Computed values

CdI2-type stannic selenide by HSE06 hybrid DFT -> calculated band gap 0.95 eV [expt.: band gap 1.03 eV (n-type)]
Nb2TaN3 (C2/m) by PET-MAD-S 1.6 (machine-learned potential) -> atomic volume 10.8 Å^3/atom
VW3Ge2Si6 (#8) by DFT (PBE) (remark: doubtful: it includes the strain energy of another functional's geometry) -> ΔHf -0.24 eV atom⁻¹
Ag2AlInTe4 (#82) by HSE06@PBE -> calculated band gap 1.39 eV
NbAlN (#129) by PET-OMAD-S (machine-learned potential) -> single-crystal elastic constant C11 366.4 GPa, single-crystal elastic constant C12 131.8 GPa, single-crystal elastic constant C13 78.17 GPa, single-crystal elastic constant C33 178.0 GPa, single-crystal elastic constant C44 -15.95 GPa
SnSi3C2Ge2 (#25), -2.4% (100) biaxial strain by PET-MAD-S 1.6 (machine-learned potential) (remark: doubtful: it relaxed to a cell whose proportions differ from the given one's by over 8%) -> E_strain 12.45 meV/atom, half-trace of the in-plane stress tensor (compression negative) -4.718 GPa
calcium disilicide (#225) by TPSS -> calculated band gap 0.00 eV [expt.: CaSi2 (Cc type, tetragonal): band gap 0 eV (a metal, no gap)]
KNbF3 (#221), pressurized to 12 GPa by vdW-DF-cx -> near-Fermi-level density of states (DOS, window half-width ≈ 0.2 eV) 0.973 states/eV per atom
Sn3PbGe4Si4 (#8) by r2SCAN meta-GGA -> atomic volume 25.9 Å^3/atom
Cu6Al5 (C2/c), +1% biaxial strain in the (001) plane by DFT-LDA -> calculated band gap 0.00 eV
VRuS4 (P21/c), at 5 GPa by DFT (PBE) -> atomic volume 15.3 Å^3/atom
V6FeNi (#200) by MACE-MPA-0 (machine-learned potential) -> ΔHf -0.17 eV atom⁻¹
alpha-VSO5 (P4/n), spins ferromagnetic by BLYP (remark: doubtful: it includes the strain energy of another functional's geometry) -> ΔHf -1.65 eV atom⁻¹ [expt.: VSO5 (phase not stated): formation enthalpy -1309 kJ/mol (298 K)]
In4TeSe2S (Cm) by HSE06@PBE -> calculated direct band gap 0.667 eV
HfNbN2 (Cm), -1% biaxial strain in the (001) plane by PET-MAD-S 1.6 (machine-learned potential) -> E_strain 3.867 meV/atom, half-trace of the in-plane stress tensor (compression negative) -5.541 GPa
cubic BaTiO3 (Pm-3m), -1% uniaxial strain along [001] by HSE06 hybrid DFT -> calculated direct band gap 3.271 eV [expt.: unstrained BaTiO3 (Pm-3m): band gap 3.41 eV (thermal gap from high-temperature equilibrium conductivity (above 600 C), conductivity minimum vs PO2)]
SrBaOsO4 (#107) by r2SCAN meta-GGA -> atomic volume 14.5 Å^3/atom
Sc2TaBiN4 (#187), [1-100] axis strained uniaxially by -1.5% by PET-OMAD-S (machine-learned potential) -> atomic volume 11.9 Å^3/atom
Pb2HfTiO6 (P4mm), +1.6% biaxial strain in the (110) plane by DFT (PBEsol) -> out-of-plane strain normal to (110) -1.079 %
ZnGeO2 (#36), with the lattice vectors of SnGeO2 by vdW-DF-cx -> me* 0.69 mₑ
NaMnZr2F11 (#12) by PBE+U -> atomic volume 15.3 Å^3/atom [expt.: volume 14.37 Å³/atom (293 K, diffraction)]
ScTi6V (P-6m2) by DFT-LDA -> ΔHf 0.10 eV atom⁻¹
wurtzite indium monoantimonide, [11-20] axis strained uniaxially by +1.2% by DFT (PBE) (remark: without LO-TO splitting) -> maximum zone-center phonon frequency (no LO-TO splitting) 166 cm^-1 [expt.: unstrained InSb (F-43m): highest zone-centre phonon 179.5 cm⁻¹ (300 K, THz-TDS and far-FTIR reflectivity)]
Li2TaNbO6 (#148), [1-100] axis strained uniaxially by -2% by HSE06@PBE -> calculated band gap 4.82 eV
WMoS2Se2 (#6), -1.5% (001) biaxial strain by r2SCAN meta-GGA -> me* 0.53 mₑ
cubic strontium tin oxide (#221) by DFT (PBE) -> minimum optical phonon frequency ω_min at the Γ point (imaginary modes negative) 54.71 cm^-1
Ru2Pb3 (P-4c2) by DFT (PBE) (remark: doubtful: it includes the strain energy of another functional's geometry) -> ΔHf 0.30 eV atom⁻¹
CoAg (#187) by LAK -> near-Fermi-level density of states (DOS, window half-width ≈ 0.2 eV) 0.387 states/eV per atom, ⟨vF⟩ 6.159 10⁵ m/s, spin polarisation near the Fermi level -41.21 %, maximum local spin moment 2.038 Bohr magnetons
Al8P5As3 (Pm) by GFN1-xTB (tight binding) -> G_VRH 34.24 GPa, Hill Young's modulus EH 88.13 GPa
BiSbS3, sheet, in-plane strain: +1.5%, biaxial by PBEsol+D3(BJ) (remark: doubtful) -> hole conductivity effective mass (directional harmonic mean) 0.984 mₑ
CrPt2CoO4 (#2), +2.4% (010) biaxial strain by DFT (PBEsol) (remark: doubtful) -> E_strain 15.58 meV/atom
rock salt indium mononitride, [001] axis strained uniaxially by +1.5% by DFT-LDA -> E_strain 1.762 meV/atom, uniaxial stress σ (positive in tension) 3.147 GPa